First-principles data

Formula  Symmetry  Method  Atomic volume [Å3/atom]  expt.
K3SbS4  Cmc21  MS2  29.4  volume 29.12 Å³/atom (diffraction)